DFT results

We ran HSE06 on cubic magnesium difluoride (MgF2) (Pa-3) and found that its calculated electronic band gap is 9.4 eV. When MgF2 (P42/mnm) is measured, the band gap is 12.4 eV (reflectance).
We ran HSEsol on triclinic Hg3Mg8PbSe12 (P1) and found that its calculated electronic band gap is 1.5 eV.
We ran r²SCAN on FeCo6Al5 (P-3m1) and found that its calculated electronic band gap is 0.0 eV.
When Co14Cu (P42/mnm) is calculated with r²SCAN, the calculated electronic band gap is 0.0 eV.
When monoclinic AsGa3SeTe2 (Cm) is calculated with HSE06, the calculated electronic band gap is 1.4 eV.
We ran HSE06+D3 on MgGa2SiN4 (I-42m) and found that its calculated electronic band gap is 4.4 eV.
When orthorhombic CaS4Y2 (Pnma) is calculated with DD-r²SCANH with spin-orbit coupling, the calculated electronic band gap is 3.0 eV.
We ran HSE06 on monoclinic tin niobate (SnNb2O6) (C2/c) and found that its calculated electronic band gap is 2.6 eV. In experiments on SnNb2O6 (C2/c), the band gap is 2.4 eV.
We ran HSE06 on monoclinic PtSc4Te (P21/m) and found that its calculated electronic band gap is 0.0 eV.
When tetragonal Se2SrZn (I-42d) is calculated with HSE06, the calculated electronic band gap is 2.2 eV.
We ran HSE06 on orthorhombic NaTaO3 (Pnma) and found that its calculated electronic band gap is 4.2 eV. Experimentally, NaTaO3 (Pnma) has a band gap of 4.0 eV (orthorhombic perovskite).
When PdSe2O5 (C2/c) is calculated with DD-r²SCANH with spin-orbit coupling, the calculated electronic band gap is 3.8 eV.
When rhombohedral GaNa2Pt3 (R-3m) is calculated with r²SCAN, the calculated electronic band gap is 0.0 eV.
When Ca3V2O8 (C2/m) is calculated with HSE06, the calculated electronic band gap is 5.1 eV. In the lab, Ca3V2O8 (R3c) shows an optical gap of 3.55 eV (powder, UV-vis diffuse reflectance onset).
We ran HSE06 on K3Ag3As2 (R-3m) and found that its calculated electronic band gap is 1.8 eV.
When α-aluminum trifluoride is calculated with HSE06, the calculated electronic band gap is 10.7 eV. Experiment gives it a band gap of 11.0 eV (approximate value).
We ran G0W0 with spin-orbit coupling on monoclinic hafnium trisulphide (HfS3) (P21/m) and found that its calculated electronic band gap is 2.4 eV. Experiment gives HfS3 (P21/m) a band gap of 2.45 eV (monoclinic P2_1/m, single crystal, UV-VIS absorption).
When cubic ordered In0.75Ga1.25O3 (Ia-3d) is calculated with r²SCAN, the calculated electronic band gap is 2.4 eV.
When tetragonal Pt2YZn9 (I41/amd) is calculated with r²SCAN, the calculated electronic band gap is 0.0 eV.
We ran HSE06 on tetragonal MnSTe4Zn4 (I-4) and found that its calculated electronic band gap is 2.5 eV.
We ran HSE06 on trigonal thallium(I) tungstate (Tl2WO4) (P-3m1) and found that its calculated electronic band gap is 4.2 eV.
We ran HSE06 on orthorhombic O6SrV3 (Immm) and found that its calculated electronic band gap is 1.2 eV.
When monoclinic GeO5Sc2 (C2/c) is calculated with HSE06, the calculated electronic band gap is 6.1 eV.
When stannite copper magnesium tin sulfide is calculated with HSE06, the calculated electronic band gap is 1.5 eV. In experiments on it, the band gap is 1.6 eV.
When Cd4ZnTe5 (I-4) is calculated with DD-RSH-CAM with spin-orbit coupling, the calculated electronic band gap is 1.8 eV. In the lab, Cd4ZnTe5 (alloy, F-43m) shows a band gap of 1.57 eV (300 K, optical transmission cut-on).
We ran r²SCAN on tetragonal Ge4W3 (I4/mmm) and found that its calculated electronic band gap is 0.0 eV.
We ran HSEsol on cubic Ag8BiBr48Cs16Sc7 (Fm-3m) and found that its calculated electronic band gap is 3.5 eV.
When Ca4ZrN4 (P-1) is calculated with HSE06, the calculated electronic band gap is 2.2 eV.
We ran HSE06 on trigonal Mg3SSe2 (P-3m1) and found that its calculated electronic band gap is 2.8 eV.
We ran HSE06 on monoclinic As2Ca2Cd (Cm) and found that its calculated electronic band gap is 1.4 eV. When it is measured, the band gap is 1.0 eV (UV/vis absorption).
We ran HSEsol on triclinic Cd9Mg15Se16Te8 (P1) (spin-restricted) and found that its calculated electronic band gap is 2.6 eV.
When orthorhombic OPdTi3 (Cmcm) is calculated with r²SCAN, the calculated electronic band gap is 0.0 eV.